DFT results

Q: What does PET-OMat-S (machine-learned potential) give for HfNb3Ti2C6 (C2/m)?
A: The bulk modulus is 260 GPa.

Q: What does DFT (r2SCAN) give for HfGeW2O10 (Pmm2, No. 25) (remark: doubtful: it includes the strain energy of another functional's geometry)?
A: The formation energy per atom is -2.36 eV atom⁻¹.

Task: estimate the MACE-MPA-0 (machine-learned potential) result for a neutral vacancy on the antimony sublattice in cubic Li3Sb (64-atom cell, Li-rich).
Answer: energy of formation 0.51 eV

Task: estimate the vdW-DF-C09 result for a (100) slab of VWN2 (Imm2, No. 44) (9.8 Å film).
Answer: DOS within ~0.2 eV of EF 0.467 states/eV per atom

In experiments on CoC2N2S2 (C2/m), the ordered moment is 3.02 μB (for Co, at 1.5 K, by neutron diffraction, on a powder).
Task: estimate the rev-vdW-DF2 result for CoC2N2S2 (C2/m, No. 12).
Answer: largest single-site spin moment (m_max) 0.776 μB

In experiments on undoped Si3N4 (amorphous), the band gap is 5.0 eV (298 K).
Task: estimate the RPBE result for a neutral hydrogen interstitial defect in willemite-II Si3N4 (28-atom cell).
Answer: calculated largest Eg near the Fermi energy 4.098 eV and calculated HOMO-LUMO energy gap ΔEHL 0.000 eV

Q: What does DFT (PBE) give for a (010) slab of beta-Ag2Te (9.1 Å film)?
A: The electron affinity χ is 4.13 eV.

Q: What does DFT-LDA give for tin at the bismuth position in Cu2Bi2Al2S3Cl8 (P6_3/m, No. 176) (1 in 4) (remark: doubtful: it includes the strain energy of another functional's geometry)?
A: The energy of substitution is 0.11 eV.

Experimentally, bulk SnS2 (CdI2 type, P-3m1) has a smallest direct gap of 2.88 eV (single crystal, forbidden direct transitions, optical absorption).
Q: What does DFT (r2SCAN) give for a sheet of 2H-SnS2 (P-3m1) (1 layer)?
A: The calculated Eg^dir is 2.154 eV.

Task: estimate the DFT (PBEsol) result for mercury at the boron position in GaB2Al3N6 (P31m, No. 157) (16.7% Hg).
Answer: unit cell dimension a 5.200 Å, lattice parameter c 4.857 Å, ⟨dNN⟩ (dopant site, 4-fold coordination) 2.180 Å and relative change in volume per atom 6.189 %

Q: What does DFT (PBE) give for Sc4InN5 (I4/mmm, No. 139)?
A: The unit cell dimension a is 3.218 Å, the lattice parameter c is 22.90 Å, the crystallographic density Dx is 5.106 g/cm3, the nearest-neighbor distance averaged over all atoms is 2.243 Å and the minimum nearest-neighbour distance is 2.217 Å.

Task: estimate the DFT (r2SCAN) result for the neutral hydrogen self-interstitial in Na2H (P-3m1, No. 164) (27-atom cell).
Answer: DOS within ~0.4 eV of EF 0.164 states/eV per atom